Computed values

LDA predicts that the (001) surface of MnP-type NiSi (Pnma) (5.5 Å film) has an electron work function of 4.50 eV. In experiments on NiSi (Pnma), the work function is 4.82 eV.
rev-vdW-DF2 predicts that rhombohedral MnTiSe3 (R3m, No. 160) (remark: not the ground state) has an a-axis length of 3.586 Å, a c-axis lattice parameter of 27.74 Å, a calculated density of 5.477 g/cc, a mean distance to the closest neighbouring atom of 2.536 Å and a mean interlayer spacing ⟨d⟩ of 9.247 Å.
PET-OMat-S (machine-learned potential) gives a neutral carbon vacancy (next to 3 Hf and 3 Ta) in monoclinic Hf2Ta3C5 (C2/m, No. 12) (relative to the pure elements, supercell of 30 atoms) a formation energy of 0.88 eV.
PBEsol gives the (100) facet of tetragonal HfTiO4 (I-4m2, No. 119) (film 5.8 angstroms in thickness) a VBM depth below vacuum of 6.64 eV.
LDA gives the (001) surface of C49 TiSi2 (Cmcm) (8.8 Å film) a mean distance to the closest neighbouring atom of 2.444 Å, a film thickness (nucleus to nucleus) of 7.278 Å and a minimum nearest-neighbour distance of 2.345 Å.
r2SCAN+D3(BJ) predicts that iodine on the selenium site (site 2 of 3) in trigonal In3GaSe3S (P3m1, No. 156) (1-in-12 replacement) (remark: doubtful: the moment doesn't fit the electron count, so bands are partly filled on this k-mesh) has a total spin moment per cell of 0.778 Bohr magnetons and a maximum site-projected spin moment of 0.062 Bohr magnetons.
r2SCAN gives the (010) facet of orthorhombic LuRuB4 (Pbam, No. 55) (film 11.4 angstroms in thickness) a density of states within about 0.2 eV of the Fermi energy of 0.230 states/eV per atom.
r2SCAN predicts that selenium on the bromine site in cubic CsK3Br4 (Im-3m, No. 229) (with 25% selenium) has a computed maximum gap around the Fermi energy of 2.726 eV and a computed highest occupied to lowest unoccupied eigenvalue gap of 0.123 eV.
PBEsol gives a neutral arsenic vacancy (site 1 of 2) in trigonal B3As2Sb (P3m1, No. 156) (relative to the pure elements, supercell of 24 atoms) a formation energy of 4.35 eV.
HSE06+D3(BJ) predicts that Ti2N2ClBr (Pmm2) has a computed maximum gap around the Fermi energy of 1.605 eV and a computed highest occupied to lowest unoccupied eigenvalue gap of 1.605 eV.
SevenNet-l3i5 (machine-learned potential) predicts that rhombohedral La2AlGaO6 (R-3, No. 148) has a bulk modulus B of 174 GPa.
PBE gives cubic SrF2 (Fm-3m) an average volume per atom of 16.7 Å^3/atom. Experiment gives it a volume of 15.54 Å³/atom (diffraction).
PBEsol gives a neutral In vacancy (site 2 of 2) in ScIn2GaO6 (R3) (40-atom cell) a mean outward displacement of first-shell atoms from the defect site of 0.170 Å and a maximum host-atom displacement Δr_max of 0.284 Å.
RPBE predicts that the (100) facet of tetragonal GeSi5 (I-4m2, No. 119) (d_slab = 7.8 Å, hydrogen termination) has a conduction band minimum below the vacuum level of 3.41 eV.
PBEsol predicts that the (001) surface of SnGe (Pmma) (12.3 Å film, hydrogen-capped) has an electron work function of 4.49 eV.
PBEsol predicts that cubic PtAlGa (F-43m, No. 216) (remark: doubtful) has a density of states within about 0.4 eV of the Fermi energy of 0.332 states/eV per atom.
PBEsol predicts that cubic ZnCdRh4O8 (F-43m, No. 216) has a birefringence (n_e − n_o) of 0.000.
rev-vdW-DF2 gives a two-dimensional structure of beta-H2NiO2 (N = 2 layers) a maximum site-projected spin moment of 1.584 Bohr magnetons.
PET-MAD-S 1.6 (machine-learned potential) predicts that Hf3Rh3Si2Ge (P-6) (remark: doubtful: the cell and its end members may not have kept one structure) has a mixing energy relative to HfRhGe and HfRhSi in the P-62m structure of -7.521 meV/atom.
HSE06@PBE predicts that trigonal SrMg2Bi2 (P-3m1, No. 164) has a computed bandgap energy of 1.03 eV.
PBE predicts that the (001) surface of RuNi2Si6 (Immm) (11.7 Å film) has a mean distance to the closest neighbouring atom of 2.371 Å, a film thickness (nucleus to nucleus) of 9.985 Å and a minimum nearest-neighbour distance of 2.327 Å.
GFN1-xTB (tight binding) gives trigonal Si6SnGe5 (P31m, No. 157) an average volume per atom of 23.6 Å^3/atom.
optB88-vdW gives the (010) facet of monoclinic HfMoAs4 (Cm, No. 8) (film 5.0 angstroms in thickness) (remark: doubtful: it includes the strain energy of another functional's geometry) a specific surface energy of 1.59 J/m².
PBE gives the (010) facet of monoclinic Ga3PAsSb (Cm, No. 8) (film 8.2 angstroms in thickness) a computed minimum direct energy gap of 1.137 eV.